DFT results

Compound	Space group	System	Theory	Remark	Result	experiment
rhombohedral indium gallium zinc oxide	R3m, no. 160	-	HSE06@PBE	-	calculated widest gap near the Fermi level 3.104 eV; calculated gap between filled and empty levels 3.104 eV	InGaZnO4 (R-3m): band gap 3.5 eV (single crystal)
triclinic Cd5Zn5S2Te8	P1, no. 1	Mg at the Zn position (site 1 of 5), 1-in-10 replacement	r2SCAN+rVV10	-	calculated widest gap near the Fermi level 0.768 eV; calculated gap between filled and empty levels 0.768 eV	-
Sn3Ge3N8	R3	S substituting for N (next to 3 Sn), 1 in 16	DFT-r2SCAN	-	calculated widest gap near the Fermi level 0.680 eV; calculated gap between filled and empty levels 0.000 eV	-
cubic ordered KBr0.75Cl0.25	Im-3m, no. 229	neutral Br vacancy, periodic cell with 32 atoms	HSEsol	-	calculated widest gap near the Fermi level 4.188 eV; calculated gap between filled and empty levels 0.594 eV; net spin moment of the cell 1 μB; largest spin moment on one atom 0.015 μB	-
monoclinic ordered Ga0.8Al0.2Sb	Cm, no. 8	-	SCAN	-	calculated widest gap near the Fermi level 0.301 eV; calculated gap between filled and empty levels 0.301 eV	Ga0.8Al0.2Sb (alloy, F-43m): band gap 0.94 eV (300 K, cast ingot, p-type 8.6e17 to 2.8e18 cm-3, optical)
monoclinic ordered Ge0.25Si0.75O2	C2, no. 5	neutral O self-interstitial, periodic cell with 24 atoms	PBE0@PBE	-	calculated widest gap near the Fermi level 6.916 eV; calculated gap between filled and empty levels 6.916 eV	-
diamond cubic elemental silicon	Fd-3m, no. 227	substitutional P impurity, 1-in-32 replacement	DFT-PBEsol	-	calculated widest gap near the Fermi level 0.455 eV; calculated gap between filled and empty levels 0.000 eV	undoped Si (Fd-3m): band gap 1.09 eV (pure)
rhombohedral CsRbO6Cl2	R3m, no. 160	Br at the Cl position (site 2 of 2), 1-in-6 replacement	HSE06@PBE	-	calculated widest gap near the Fermi level 6.233 eV; calculated gap between filled and empty levels 6.233 eV	-
monoclinic WMo3S2Se6	Cm, no. 8	-	GFN1-xTB (tight binding)	doubtful: it relaxed to a cell whose proportions differ from the given one's by over 8%	calculated widest gap near the Fermi level 1.088 eV; calculated gap between filled and empty levels 1.088 eV	-
cubic aluminium nitride	F-43m, no. 216	Si at the N position, 1-in-27 replacement	DFT-PBE	-	calculated widest gap near the Fermi level 1.175 eV; calculated gap between filled and empty levels 0.000 eV	undoped AlN (zincblende, F-43m): band gap 5.34 eV
hexagonal silicon(IV) oxide	P6322, no. 182	-	HSEsol	-	calculated widest gap near the Fermi level 7.297 eV; calculated gap between filled and empty levels 7.297 eV	SiO2 (phase not stated): band gap 9.0 eV (indirect)
trigonal ZrPCl	P3m1, no. 156	S at the Cl position, 1-in-9 doping, with +2.4% equibiaxial strain parallel to (0001)	optB88-vdW	-	calculated widest gap near the Fermi level 1.455 eV; calculated gap between filled and empty levels 0.000 eV	-
monoclinic H6AlO4Cl	C2/c, no. 15	-	HSE06@PBE	-	calculated widest gap near the Fermi level 7.066 eV; calculated gap between filled and empty levels 7.066 eV	-
cubic titanium(IV) oxide	Fd-3m, no. 227	-	DFT-PBEsol	-	calculated widest gap near the Fermi level 3.226 eV; calculated gap between filled and empty levels 3.226 eV	TiO2 (anatase, I41/amd): band gap 3.2 eV (bulk value)
trigonal Cd2HgS2Se	P3m1, no. 156	-	DFT-HSE06	-	calculated widest gap near the Fermi level 1.068 eV; calculated gap between filled and empty levels 1.068 eV	-
monoclinic InGaAl2N4	Pm, no. 6	neutral antisite Al on the In sublattice, periodic cell with 32 atoms	DFT-r2SCAN	-	calculated widest gap near the Fermi level 2.661 eV; calculated gap between filled and empty levels 2.661 eV	-
MgZnO2	Cm	neutral Mg vacancy, under -2% of biaxial strain in the (10-10) plane, 32-atom cell	SCAN	-	calculated widest gap near the Fermi level 2.231 eV; calculated gap between filled and empty levels 0.000 eV	Mg0.5Zn0.5O (alloy): band gap 4.5 eV (film)
gamma-GaSe	R3m	neutral Ga vacancy (site 1 of 2), under +2% of biaxial strain in the (0001) plane, 64-atom cell	r2SCAN+D3(BJ)-ATM	-	calculated widest gap near the Fermi level 0.617 eV; calculated gap between filled and empty levels 0.000 eV	undoped GaSe (R3m): band gap 2.1 eV (Photoluminescence)
ordered InSe0.5S0.5	-	Sb at the Se position in a sheet, 1-in-8 replacement	DFT-HSE06	-	calculated widest gap near the Fermi level 1.474 eV; calculated gap between filled and empty levels 0.792 eV; net spin moment of the cell 1 μB; largest spin moment on one atom 0.262 μB	-
orthorhombic InGa2PAs2	Imm2, no. 44	neutral antisite Ga on the P sublattice, periodic cell with 30 atoms	AM05	-	calculated widest gap near the Fermi level 0.387 eV; calculated gap between filled and empty levels 0.000 eV	-
Be5O4S	R3m	-	rSCAN	-	calculated widest gap near the Fermi level 1.287 eV; calculated gap between filled and empty levels 1.287 eV	-
Mg2SnGeN4	Pc	-	DFT-r2SCAN	-	calculated widest gap near the Fermi level 2.132 eV; calculated gap between filled and empty levels 2.132 eV	-
trigonal InGa2N3	P3m1, no. 156	-	DFT-PBE	-	calculated widest gap near the Fermi level 0.535 eV; calculated gap between filled and empty levels 0.535 eV	-
MgCdS2	P4/mmm	-	HSEsol	-	calculated widest gap near the Fermi level 1.084 eV; calculated gap between filled and empty levels 1.084 eV	-
In4AlGaN6	Cm	neutral N interstitial, 36-atom cell	DFT-PBE	-	calculated widest gap near the Fermi level 0.435 eV; calculated gap between filled and empty levels 0.000 eV	-
orthorhombic ordered Mg0.2Zn0.8O	Imm2, no. 44	-	DFT-r2SCAN	-	calculated widest gap near the Fermi level 1.551 eV; calculated gap between filled and empty levels 1.551 eV	Mg0.2Zn0.8O (wurtzite, P63mc): band gap 3.58 eV (film, 300 K, UV-Vis transmittance and reflectance)
tetragonal Ge2SiN4	I-42d, no. 122	-	vdW-DF-C09	-	calculated widest gap near the Fermi level 2.602 eV; calculated gap between filled and empty levels 2.602 eV	-
monoclinic lanthanum yttriate	P21/m, no. 11	-	DFT-PBE	-	calculated widest gap near the Fermi level 4.058 eV; calculated gap between filled and empty levels 4.058 eV	-
monoclinic SnGe3Si2N8	C2, no. 5	neutral Ge vacancy (site 1 of 2), periodic cell with 28 atoms	DFT-PBEsol	-	calculated widest gap near the Fermi level 1.209 eV; calculated gap between filled and empty levels 0.000 eV	-
rhombohedral ordered Al1.5Ga0.5O3	R3, no. 146	neutral Al vacancy (site 3 of 3), periodic cell with 40 atoms	DFT-r2SCAN	-	calculated widest gap near the Fermi level 5.136 eV; calculated gap between filled and empty levels 0.000 eV	Al1.5Ga0.5O3 (alloy, R-3c): band gap 7.88 eV (film, XPS energy-loss onset)
trigonal ordered Ga0.25Al0.75N	P3m1, no. 156	Si at the Ga position, 1-in-4 replacement	DFT (LDA)	-	calculated widest gap near the Fermi level 3.477 eV; calculated gap between filled and empty levels 0.000 eV	Ga0.25Al0.75N (alloy, P63mc): band gap 5.2 eV (film, doped, 295 K, photoluminescence)
monoclinic ordered Ge0.8Si0.2	C2/m, no. 12	neutral antisite Si on the Ge sublattice (site 4 of 4), periodic cell with 30 atoms	GFN1-xTB (tight binding)	-	calculated widest gap near the Fermi level 0.237 eV; calculated gap between filled and empty levels 0.237 eV	undoped Ge0.8Si0.2 (diamond, random alloy, Fd-3m): band gap 0.85 eV (300 K)